First-principles data

Q: What does DFT-PBEsol give for ordered Rb₀.₅Na₁.₅Te in P3̄m1 (constrained to the RbAg₃Te₂ lattice) (remark: doubtful)?
A: The mean electronic dielectric constant ε_∞ is 6.133 and the mean long-wavelength refractive index is 2.477.

Q: What does DFT-PBEsol give for AuGaLiY in F4̄3m (remark: doubtful)?
A: The mean electronic dielectric constant ε_∞ is 23.21 and the mean long-wavelength refractive index is 4.817.

Q: What does DFT-r2SCAN give for AgIrS₂ in P3̄m1 (remark: doubtful)?
A: The mean electronic dielectric constant ε_∞ is 14.65 and the mean long-wavelength refractive index is 3.827.

Q: What does DFT (LDA) give for zincblende SeZn (+3% uniaxial strain parallel to [001]) (remark: doubtful)?
A: The mean electronic dielectric constant ε_∞ is 7.542 and the mean long-wavelength refractive index is 2.746.
As measured, unstrained SeZn (F-43m) has an electronic permittivity of 5.9 and a refractive index of 2.4 (at 2500 nm).

Task: estimate the DFT-PBEsol result for LiNbO3 in P-1.
Answer: mean electronic dielectric constant ε_∞ 4.199 and mean long-wavelength refractive index 2.049
In experiments on LiNbO3 (R3c), the electronic permittivity is 4.5 (single crystal, at 1060 nm, square of refractive index at 1.06 um) and the refractive index is 2.2 (average index).

Task: estimate the DFT-r2SCAN result for Au₂BiCsK₃Sb in Pm (remark: doubtful).
Answer: mean electronic dielectric constant ε_∞ 7.141 and mean long-wavelength refractive index 2.672

Task: estimate the DFT-PBEsol result for Cu₃NaSe₂ in P3̄m1 (remark: doubtful).
Answer: mean electronic dielectric constant ε_∞ 7.990 and mean long-wavelength refractive index 2.827

Q: What does DFT-r2SCAN give for Cl₆CsPbTl in P312 (under biaxial strain of +2% in the (112̄0) plane)?
A: The mean electronic dielectric constant ε_∞ is 2.814 and the mean long-wavelength refractive index is 1.677.

Task: estimate the DFT-PBEsol result for thortveitite-type In2Ge2O7 in C2/m (+1.5% biaxial strain in the (001) plane, other dimensions held).
Answer: mean electronic dielectric constant ε_∞ 4.090 and mean long-wavelength refractive index 2.022

Q: What does LDA+U give for Ruddlesden-Popper Sr2TiO4 in I4/mmm?
A: The mean electronic dielectric constant ε_∞ is 4.832, the mean long-wavelength refractive index is 2.198 and the extraordinary minus ordinary refractive index is -0.039.
In the lab, Sr2TiO4 (I4/mmm) shows an electronic permittivity of 4.5 (powder, infrared reflectivity fit).

Q: What does DFT (LDA) give for Br₄HgLi₂ in I4̄2m (under 1 GPa)?
A: The mean electronic dielectric constant ε_∞ is 3.827, the mean long-wavelength refractive index is 1.956 and the extraordinary minus ordinary refractive index is -0.012.

Q: What does DFT-PBEsol give for InO₃Sc in Pna2₁?
A: The mean electronic dielectric constant ε_∞ is 5.075 and the mean long-wavelength refractive index is 2.253.

Task: estimate the DFT-PBEsol result for Al₂Ga₂In₃N₇ in I4̄m2 (remark: doubtful).
Answer: mean electronic dielectric constant ε_∞ 6.907 and mean long-wavelength refractive index 2.628

Q: What does DFT-PBEsol give for Ba3CdSn2O8 in Pm?
A: The mean electronic dielectric constant ε_∞ is 4.490 and the mean long-wavelength refractive index is 2.119.

Task: estimate the DFT-PBEsol result for Br₆Cs₂Zr in P3̄m1.
Answer: mean electronic dielectric constant ε_∞ 3.731, mean long-wavelength refractive index 1.931 and extraordinary minus ordinary refractive index -0.029

Q: What does DFT-PBEsol give for Ca₆S₂SeTe₃ in C2?
A: The mean electronic dielectric constant ε_∞ is 6.243 and the mean long-wavelength refractive index is 2.498.

Q: What does DFT-r2SCAN give for AuRbSe in Cmcm?
A: The mean electronic dielectric constant ε_∞ is 4.378 and the mean long-wavelength refractive index is 2.092.

Q: What does DFT-PBEsol give for MgNa₂S₄Sn in I4̄ (remark: doubtful: it relaxed to a cell whose proportions differ from the given one's by over 8%)?
A: The mean electronic dielectric constant ε_∞ is 4.330, the mean long-wavelength refractive index is 2.081 and the extraordinary minus ordinary refractive index is 0.008.

Task: estimate the DFT-r2SCAN result for CaS₄Sn₂Sr in P2/m.
Answer: mean electronic dielectric constant ε_∞ 7.436 and mean long-wavelength refractive index 2.727

Q: What does DFT-r2SCAN give for BaClO₂Sb in Cmcm?
A: The mean electronic dielectric constant ε_∞ is 3.764 and the mean long-wavelength refractive index is 1.940.

Q: What does DFT-PBEsol give for SrGa2S4 in I422?
A: The mean electronic dielectric constant ε_∞ is 5.553, the mean long-wavelength refractive index is 2.357 and the extraordinary minus ordinary refractive index is 0.276.

Task: estimate the r2SCAN+D3(BJ)-ATM result for Mg2SnGeN4 in Pmn21 (-0.5% uniaxial strain along [100]).
Answer: mean electronic dielectric constant ε_∞ 5.107 and mean long-wavelength refractive index 2.260

Task: estimate the r2SCAN+D3(BJ)-ATM result for Ag₃NaSe₄Zr in P4̄3m (under biaxial strain of +1% in the (111) plane).
Answer: mean electronic dielectric constant ε_∞ 5.200 and mean long-wavelength refractive index 2.280

Q: What does DFT-PBEsol give for Br₃ClKRbTl₂ in Pm?
A: The mean electronic dielectric constant ε_∞ is 3.478 and the mean long-wavelength refractive index is 1.865.

Task: estimate the AK13 result for AgClSSr in P4/nmm (-2.4% uniaxial strain parallel to [001]).
Answer: mean electronic dielectric constant ε_∞ 4.450 and mean long-wavelength refractive index 2.109

Task: estimate the DFT-r2SCAN result for LaN₃W in Cmcm.
Answer: mean electronic dielectric constant ε_∞ 7.476 and mean long-wavelength refractive index 2.734

Q: What does DFT-PBEsol give for KLiNaSe₄V in I4̄ (remark: doubtful)?
A: The mean electronic dielectric constant ε_∞ is 6.340 and the mean long-wavelength refractive index is 2.518.

Q: What does HLE16 give for BaCa₂O₆Se in R3̄ (under biaxial strain of -2% in the (0001) plane)?
A: The mean electronic dielectric constant ε_∞ is 3.336, the mean long-wavelength refractive index is 1.827 and the extraordinary minus ordinary refractive index is 0.004.

Task: estimate the DFT-PBEsol result for TaCoGe in F-43m.
Answer: mean electronic dielectric constant ε_∞ 20.00, mean long-wavelength refractive index 4.472 and extraordinary minus ordinary refractive index 0.000

Task: estimate the DFT-PBEsol result for ordered Hg₀.₂₅Mg₀.₇₅O in P4̄m2 (remark: doubtful).
Answer: mean electronic dielectric constant ε_∞ 4.579 and mean long-wavelength refractive index 2.140

Task: estimate the DFT-PBEsol result for ordered Mg₀.₅Hg₀.₅S in P3m1 (remark: doubtful).
Answer: mean electronic dielectric constant ε_∞ 6.981 and mean long-wavelength refractive index 2.642

Task: estimate the r2SCAN+D3(BJ)-ATM result for O₈TiZn₆ in Fm3̄m (+0.75% uniaxial strain parallel to [111]).
Answer: mean electronic dielectric constant ε_∞ 4.709, mean long-wavelength refractive index 2.170 and extraordinary minus ordinary refractive index 0.008